LaIr5 (P6/mmm): theory against experiment

Lattice constant c
- calculated, r2SCAN: 4.305 Å
- calculated, PBEsol: 4.292 Å
- calculated, PBE: 4.334 Å
- expt.: 4.213 Å (diffraction)
- expt.: 4.203 Å (diffraction)

Lattice constant a
- calculated, PBEsol: 5.317 Å
- calculated, PBE: 5.382 Å
- calculated, r2SCAN: 5.351 Å
- expt.: 5.399 Å (diffraction)
- expt.: 5.385 Å (diffraction)

Volume
- calculated, PET-OMat-S (machine-learned potential): 18.08 Å³/atom
- calculated, r2SCAN+SOC: 17.83 Å³/atom
- calculated, optB86b-vdW: 17.82 Å³/atom
- calculated, LAK: 18.4 Å³/atom
- calculated, r2SCAN+rVV10: 17.61 Å³/atom
- calculated, PBEsol: 17.51 Å³/atom
- calculated, MACE-MPA-0 (machine-learned potential): 18.24 Å³/atom
- calculated, PBE: 18.1 Å³/atom
- calculated, CHGNet 0.3.0 (machine-learned potential): 18.16 Å³/atom
- calculated, vdW-DF-C09: 17.52 Å³/atom
- calculated, r2SCAN: 17.79 Å³/atom
- calculated, SevenNet-0 (machine-learned potential): 18.19 Å³/atom
- calculated, PW91: 18.07 Å³/atom
- calculated, revTPSS: 17.52 Å³/atom
- expt.: 17.68 Å³/atom (diffraction)

Band gap
- calculated, PW91: 0.00 eV
- calculated, r2SCAN+SOC: 0.00 eV
- calculated, vdW-DF2: 0.00 eV
- calculated, optB86b-vdW: 0.00 eV
- calculated, vdW-DF-C09: 0.00 eV
- calculated, MS2: 0.00 eV
- calculated, r2SCAN: 0.00 eV
- calculated, revTPSS: 0.00 eV
- calculated, LDA: 0.00 eV
- calculated, PBEsol: 0.00 eV
- calculated, LAK: 0.00 eV
- calculated, r2SCAN+rVV10: 0.00 eV
- calculated, WC: 0.00 eV
- calculated, PBE: 0.00 eV
- expt.: 0 eV (D2d, a metal, no gap)